DFT results

Q: What does PET-OMat-S (machine-learned potential) give for Sc2AuGa3 in P3m1?
A: The mean atomic volume is 19 A^3/atom.

Q: What does PBEsol give for ε-Au3In (-1% axial strain in the [001] direction)?
A: The mean atomic volume is 18 A^3/atom.
Experiment gives unstrained Au3In (Pmmn) a volume of 17.98 Å³/atom (diffraction).

Task: estimate the optB88-vdW result for TaNb5Si4 in P4/m.
Answer: mean atomic volume 16 A^3/atom

Task: estimate the Stillinger-Weber (force field) result for trigonal Zn2Hg4Se5Te in P3m1 (biaxially strained by +3% in the (10-10) plane).
Answer: mean atomic volume 28 A^3/atom